How well do first-principles methods describe C3H5ClN4O4 (P21/c)?

Volume: calculated: r²SCAN+rVV10 10.36 Å³/atom | measured: 10.99 Å³/atom (150 K, diffraction)